First-principles data

r2SCAN+D3(BJ) predicts that VS2 (space group R3m) (in the unit cell of TaS2) has a density of states within about 0.2 eV of the Fermi level of 0.246 states/eV per atom, a spin polarisation near the Fermi level of 93.50 % and a largest spin moment on one atom of 1.188 μB.
r²SCAN predicts that LiAs3O8 (space group C2/m) has a lattice constant a of 7.904 Å, a lattice constant b of 5.284 Å, a lattice constant c of 6.651 Å, a density of 4.310 g/cm³, a mean distance to the nearest neighbour of 1.720 Å and a β of the conventional cell of 93.71 °.
GGA-PBEsol predicts that W2Mo2CrC5 (space group Amm2) (-4.5% biaxial strain in the (001) plane) has a density of states within about 0.2 eV of the Fermi level of 0.197 states/eV per atom, an energy relative to the unstrained cell of 117.3 meV/atom and a mean in-plane stress, positive in tension of -45.22 GPa.
HSE gives Mg2CdZnTe4 (space group I-42m) a calculated band gap of 2.4 eV.
HSE gives Tl2WBr6 (space group Fm-3m) (-3% biaxial strain in the (111) plane, other dimensions held) (remark: doubtful: the cells may be in different spin or electronic states, so their differences needn't come from the stated change) a density of states within about 0.2 eV of the Fermi level of 0.814 states/eV per atom, an energy relative to the unstrained cell of 4.398 meV/atom and a mean in-plane stress, positive in tension of -1.598 GPa.
r2SCAN+D3(BJ) predicts that C10H18Br2N4S2Sn (space group P-1) (uniaxial strain ∥ [010]: -2.4%) (remark: doubtful: the cells may differ in a second way, such as a distortion that only some of them made, so their differences needn't come from the stated change) has a hole mass (harmonic mean over directions) of 3.505 m_e and an energy relative to the unstrained cell of -0.545 meV/atom.
r2SCAN+rVV10 gives CoRb2F6 (space group Fm-3m) (uniaxial strain ∥ [001]: -2.4%) a calculated band gap of 0.9 eV.
revPBE0 gives SnCa6SiO2 (space group P4/mmm) (33% unlike-species pairs, P4/mmm ordering) (remark: doubtful: it includes the strain energy of another functional's geometry) an energy relative to the Fm-3m order of -4.466 meV/atom.
r2SCAN+D3(BJ) gives AgNCO (space group Cm) a density of 4.511 g/cm³, a mean distance to the nearest neighbour of 1.438 Å, a lattice constant a of 6.774 Å, a lattice constant b of 11.94 Å, a lattice constant c of 5.606 Å and a β of the conventional cell of 103.2 °.
GGA-PBEsol gives Cr2Ta5 (space group C2/m) (remark: without LO-TO splitting) a top optical phonon of 251 cm⁻¹.
MACE-MPA-0 (machine-learned potential) predicts that FeRh4In5 (space group P4/mmm) has an energy of formation of -0.3 eV per atom.
GGA-PBEsol predicts that Cu3SrBa2As3 (space group R32) (uniaxial strain ∥ [11-20]: -0.5%) has a density of states within about 0.4 eV of the Fermi level of 0.303 states/eV per atom, an energy relative to the unstrained cell of 0.220 meV/atom and a uniaxial stress, positive in tension of -0.580 GPa.
MACE-MPA-0 (machine-learned potential) gives Cu2Ni6Ca3Ba (space group R3m) a volume of 17 Å³ per atom.
CHGNet 0.3.0+D3(BJ) (machine-learned potential) gives C31H27NO (space group P1) (+1.2% biaxial strain in the (100) plane) a volume of 9 Å³ per atom. As measured, unstrained C31H27NO (P1) has a volume of 9.54 Å³/atom (293 K, diffraction).
r²SCAN predicts that AlB2-type MgB2 (space group P6/mmm) has a volume of 10 Å³ per atom. In the lab, it shows a volume of 9.68 Å³/atom (diffraction).
GLLB-SC predicts that GaAlTeSSe (space group Pc) has a calculated smallest direct gap of 3.243 eV.